silver aluminium oxide (space group Pna21, #33) / DFT-r2SCAN / unit-cell edge length a 5.392 Å / lattice parameter b 6.968 Å / c-axis length 5.421 Å / mass per unit volume 5.441 g/cc / average nearest-neighbor distance 1.904 Å / minimum first-shell distance around Al 1.755 Å; vs measured: a = 5.431, b = 6.98, c = 5.375 Å (diffraction, on the paper's own axes)
Pb2IrBiO6 (space group R-3, #148) / MACE-MPA-0 (machine-learned potential) (remark: without LO-TO splitting) / highest phonon wavenumber at q = 0 (without LO–TO splitting) 557 cm-1
Sn4GeTe5 (space group I4/mmm), +3% uniaxial strain along [001] / PET-OMAD-S (machine-learned potential) / V/N 30.8 Å3/atom
Cs2ScI5 (space group P4/mmm, #123), ε_[001] = -0.75%, uniaxial / DFT-r2SCAN / calculated band gap 2.21 eV
HfVSb (space group I4/mmm, #139), (110) biaxial strain, ε = +1% / DFT-PBEsol / calculated band gap 0.00 eV
Ag2NiAu (space group P4/mmm), at 4.5 GPa / DFT-HSE06 (remark: doubtful: the average over energy may be far from the value at the Fermi level itself, and can even change the other way) / electronic DOS in a window of about ±0.2 eV centered on the Fermi energy 0.324 states/eV per atom
In3P2As (space group Immm, #71) / SevenNet-l3i5 (machine-learned potential) / Voigt–Reuss–Hill shear modulus 25.59 GPa / modulus of elasticity (Hill average) 68.33 GPa / Poisson's ratio (Voigt–Reuss–Hill average) 0.335 / isotropic aggregate VP 4.146 km s⁻¹ / shear sound speed (polycrystalline) 2.064 km s⁻¹ / θD from elastic constants 245.4 K
SiCl2F3I (space group Cmce, #64), at a pressure of 1 GPa / r2SCAN+D3(BJ) (remark: without LO-TO splitting) / highest phonon wavenumber at q = 0 (without LO–TO splitting) 1027 cm-1
ScNiCr2O6 (space group R3, #146), ε_[11-20] = -3.6%, uniaxial / DFT-r2SCAN / c-axis length 13.68 Å / mass per unit volume 5.096 g/cc / average nearest-neighbor distance 1.929 Å / minimum first-shell distance around Sc 2.008 Å / longest Sc bond length in the first coordination shell 2.281 Å / average transverse strain 1.358 %
Cd2Si2SbPAs2 (space group C2, #5) / DFT-HSE06 (remark: doubtful: it includes the strain energy of another functional's geometry) / formation enthalpy -0.15 eV/atom
TiIr (space group P4/mmm), -2.4% uniaxial strain along [001], other dimensions held / OFR2 (remark: doubtful) / strain energy per atom 10.88 meV atom⁻¹
laitakarite (Bi4Se3), ε_[11-20] = +1.2%, uniaxial / r2SCAN+D3(BJ)-ATM / strain energy per atom 0.737 meV atom⁻¹ / uniaxial stress σ (positive in tension) 0.619 GPa
V5Te2 (space group I4/mmm, #139) / r2SCAN+D3(BJ) / electronic DOS in a window of about ±0.2 eV centered on the Fermi energy 0.897 states/eV per atom
KAgO2 (space group Cmcm, #63) / SevenNet-l3i5 (machine-learned potential) / formation enthalpy -0.69 eV/atom
Nb2W2S7Se (space group P3m1, #156) / GFN1-xTB (tight binding) / electronic DOS in a window of about ±0.4 eV centered on the Fermi energy 0.551 states/eV per atom
strontium aluminum niobate (space group Fm-3m, #225), (111) biaxial strain, ε = +0.75% / DFT-HSE06 / calculated band gap 4.54 eV
Cs2CuAuCl2Br4 (space group I4/mmm), -3% uniaxial strain along [100] / DFT-r2SCAN (remark: doubtful) / hole effective mass mh* harmonically averaged over directions 0.315 mₑ
BaV3O8 (space group P21/m, #11) / PBEsol+DMFT / largest long-lived d-shell local moment in the paramagnetic state 0.886 μB / largest instantaneous d-electron local moment 1.591 μB
octahydridosilsesquioxane (Si2O3H2) (space group R-3) / PET-MAD-S 1.6+D3(BJ) (machine-learned potential) / V/N 12.3 Å3/atom; vs measured: volume = 13.20 Å³/atom (diffraction)
MgCdScN (space group P21/m, #11), Pm-type order, 56% pairs of dissimilar atoms / DFT-PBEsol / electronic DOS in a window of about ±0.4 eV centered on the Fermi energy 0.572 states/eV per atom / ΔE relative to the P2/m configuration 3.863 meV atom⁻¹
RbKZnTe (space group F-43m, #216) / DFT-HSE06 / calculated band gap 2.28 eV
Pb5S2Se2Te (space group C2/m, #12) / PET-OMAD-S (machine-learned potential) / Voigt–Reuss–Hill shear modulus 23.21 GPa / modulus of elasticity (Hill average) 59.91 GPa / Poisson's ratio (Voigt–Reuss–Hill average) 0.291 / isotropic aggregate VP 3.108 km s⁻¹ / shear sound speed (polycrystalline) 1.688 km s⁻¹ / θD from elastic constants 184.1 K
Fr2ZnCdAs2 (space group P-6m2, #187) / DFT-PBEsol / V/N 33.0 Å3/atom
lithium hydride (space group P63/mmc, #194) / DFT-PBEsol / min. optical phonon freq. at Γ (imag. as negative) 341.5 cm-1
Ag3P11 (space group Cm, #8) / vdW-DF3-opt1 / CBM effective mass 0.51 mₑ
IrCuN4 (space group Cmmm) / DFT-HSE06 / electronic DOS in a window of about ±0.2 eV centered on the Fermi energy 0.417 states/eV per atom
silicon tetrahydride (space group C2/c, #15), at a pressure of 2 GPa / r2SCAN+D3(BJ) / calculated lowest direct band-gap energy E_dir 6.299 eV
L12 FePt3 (space group Pm-3m, #221), ε_[111] = -0.8%, uniaxial / DFT-r2SCAN (remark: not the ground state) / unit-cell edge length a 3.887 Å / mass per unit volume 18.13 g/cc / average nearest-neighbor distance 2.739 Å / minimum first-shell distance around Pt 2.739 Å / longest Pt bond length in the first coordination shell 2.758 Å / average transverse strain 0.248 %; vs measured: unstrained FePt3 (cP4, Pm-3m): a = 3.9 Å; unstrained FePt3 (isoferroplatinum, Pm-3m): density = 18.41 g/cm³ (calculated from X-ray cell)
metallic silver (space group Im-3m, #229), at a pressure of 2 GPa / DFT-PBEsol / V/N 16.5 Å3/atom; vs measured: Ag (Fm-3m) at ambient pressure: volume = 16.87 Å³/atom (diffraction)
K2BaSiSe4 (space group I-42m, #121) / DFT (LDA) / CBM effective mass 0.27 mₑ
Ag2CuIn2 (space group I4/mmm, #139) / DFT-PBEsol (remark: without LO-TO splitting) / highest phonon wavenumber at q = 0 (without LO–TO splitting) 172 cm-1
NaBeAs (space group P63/mmc, #194), (10-10) biaxial strain, ε = +2% / DFT-PBEsol (remark: without LO-TO splitting) / highest phonon wavenumber at q = 0 (without LO–TO splitting) 576 cm-1